Computed values

CrTiO2N (Cc), temperature: 300
functional: r²SCAN
share of the heat-carrying phonons' scattering that is by four-phonon collisions at 300 K by the Boltzmann equation in r2SCAN: 2.8 %
free path beyond which half of the heat is carried at 300 K by the Boltzmann equation in r2SCAN: 58.1 nm

rhombohedral bismuth triiodide
functional: r2SCAN+rVV10
volume: 42.9 Å³ per atom
experimental value: volume = 42.23 Å³/atom (diffraction)

Mg3Zn5O8 (Pmn21)
functional: HSE
magnetic moment: 0.00 μB per atom

Th2CF2 (P-3m1)
functional: r²SCAN
density: 9.97 g/cm³
energy above competing phases: -33 meV/atom
cohesive energy: 6.70 eV/atom
states at Fermi level: 0.28 per eV per atom

AlB2-type niobium diboride (P6/mmm)
functional: r²SCAN
formation energy: -0.76 eV per atom
experimental value: formation enthalpy = -246.9 kJ/mol, or -0.853 eV/atom (hexagonal)

cinnabar-type mercury selenide (P3_221)
functional: a thermal average over PBEsol's bands (fitted to HSE06's, with spin-orbit coupling)
holes' conductivity mass on HSE06's bands: 1.741 mₑ

CoPt2RhO5 (Imm2)
functional: r2SCAN+U
formation energy: -0.74 eV per atom

lithium iridium arsenide LiIr2As (Fm-3m)
functional: GGA-PBEsol
density: 15.07 g/cm³
states at Fermi level: 0.18 per eV per atom

BaScInWO6 (F-43m)
functional: HSE
theoretical band gap: 1.33 eV

barium yttrium oxide Ba3Y4O9 (P6_322)
functional: r²SCAN
electronic permittivity by r2SCAN: 3.89

Ga4Se3S (P6_3/mmc)
functional: r2SCAN+rVV10
volume: 23.9 Å³ per atom

MnFeNi2B4 (Pmm2)
functional: r²SCAN
remark: the magnetic order is undecided
magnetic moment: 0.06 μB per atom

YAlTe2Cl2 (P2/c)
functional: HSE
theoretical band gap: 3.13 eV

potassium niobium sulfide KNbS2 (P2_1/m)
functional: r²SCAN
volume: 20.6 Å³ per atom
experimental value: KNbS2 (P63/mmc): volume = 19.65 Å³/atom (diffraction)

vanadium platinum nitride V3PtN (Pm-3m)
functional: r²SCAN
bulk modulus: 226 GPa

beryllium mercury phosphide Be2HgP2 (P-3m1)
functional: r2SCAN+rVV10
volume: 15.4 Å³ per atom